Calculated properties

monoclinic AgAu3Li4Se4 (space group C2/m, #12) by SevenNet-l3i5 (machine-learned potential) (remark: without LO-TO splitting) -> maximum zone-center phonon frequency (no LO-TO splitting) 341 1/cm
delta-GaSe (space group P63mc), -2% uniaxial strain along [1-100] by rVV10 -> average volume per atom 25.4 Å3/atom; vs expt.: unstrained GaSe (P63mc): volume = 24.41 Å³/atom (diffraction)
TaCu (space group P4/mmm) by PBEsol -> resistivity ρ at 300 K 13.5 uOhm cm
orthorhombic Al7Ru (space group Cmmm, #65) by HSE06 -> computed band gap 0.00 eV
hexagonal PTi2 (space group P-62m, #189) by MS-B86bl -> average volume per atom 14.8 Å3/atom
orthorhombic Li4Na2PSb (space group Pmm2, #25) by optPBE-vdW -> average volume per atom 20.8 Å3/atom
tetragonal GaGe2Y (space group P4/mmm, #123) by r2SCAN -> ρλ along the c-axis 10.01 10⁻¹⁶ Ω m²
rhombohedral AlC2KO6 (space group R-3, #148) by HSE06 -> computed band gap 6.73 eV
orthorhombic AlAsGa4N4 (space group Imm2, #44) by PBEsol+SOC -> E_f -0.51 eV per atom
TiPtSSe3 (space group P3m1), on the lattice of ZrPtSSe3 by r2SCAN+D3(BJ) -> nearest-neighbor distance averaged over all atoms 2.516 Å, average Ti-site bond length (6 nearest neighbors) 2.544 Å
monoclinic BiKLiRb (space group P2_1/m, #11) by r2SCAN -> directionally averaged hole effective mass (harmonic mean) 2.425 m0, maximum zone-centre phonon frequency ω_max of the modelled cell 421.2 1/cm, mixing energy relative to Rb2LiBi and K2LiBi in the Cmcm structure 0.296 meV/atom
tetragonal Li2S4SiSr (space group I-42m, #121) by PET-MAD-S 1.6 (machine-learned potential) -> E_f -1.61 eV per atom
tetragonal BaRh2Sn2 (space group I4/mmm, #139) by PBEsol -> average volume per atom 23.4 Å3/atom
monoclinic CsGaSe2 (space group C2/c, #15) by r2SCAN -> lowest Γ-point phonon frequency excluding acoustic modes (imaginary reported as negative) 26.29 1/cm, ε_∞ (isotropic average) 3.987, static refractive index n(0) averaged over directions 1.997
tetragonal Br4I2K2Te (space group I4/m, #87) by r2SCAN -> ε(0) 9.1
orthorhombic AlCo4GaSn2 (space group Pmmm, #47) by HSE12s (remark: doubtful; without LO-TO splitting) -> maximum zone-center phonon frequency (no LO-TO splitting) 315 1/cm